crystal	symmetry	method	remark	formation energy [eV/atom]	observed
AlN	-	MS2	-	-1.52	formation enthalpy -318 kJ/mol (hexagonal, 298.15 K)
CsLu7S11	Cmce, orthorhombic	optB88-vdW	-	-2.16	-
rhombohedral CrBr3	-	LAK	-	-1.09	formation enthalpy -433 kJ/mol (298 K)
Zn3P2S8	P-4n2, tetragonal	GGA-PBE	-	-0.47	-
defect chalcopyrite ZnIn2Te4	-	r2SCAN, corrected for spin-orbit coupling	-	-0.50	-
Lu5In3	P63/mcm, hexagonal	HSEsol	-	-0.46	-
half-Heusler DyNiSb	-	RPBE	-	-0.88	-
δ-CsPbI3	-	revPBE	-	-1.05	formation enthalpy -538.9 kJ/mol (solution calorimetry in DMSO)
calcite-type VBO3	-	revPBE+D3	-	-2.19	-
γ-tungsten oxide (W18O49)	-	GGA-PBEsol	-	-2.21	formation enthalpy -13800 kJ/mol, or -2.13 eV/atom (monoclinic)
columbite NiNb2O6	-	HSE06+D3	D3 may have made this false	-2.47	-
ThS	Fm-3m, cubic	PET-OMATPES (a learned potential that was trained on r2SCAN), at its own relaxed structure and not DFT's	-	-2.04	formation enthalpy -94.5 kcal/mol, or -2.05 eV/atom (single crystal, 298 K)
pyrite-type SiAs2	Pa-3	r2SCAN-L	-	0.08	SiAs2 (Pbam): formation enthalpy -11.1 kJ/mol (298 K, direct synthesis drop calorimetry)
BiMg2VO6	Pnma, orthorhombic	revPBE	-	-2.16	-
L12 FePd3	Pm-3m, cubic	revTPSS	-	-0.11	formation enthalpy -63.99 kJ/mol (high-temperature direct synthesis calorimetry)
LaB6	Pm-3m, cubic	GGA-PBE	-	-0.56	formation enthalpy -400 kJ/mol (cubic hexaboride)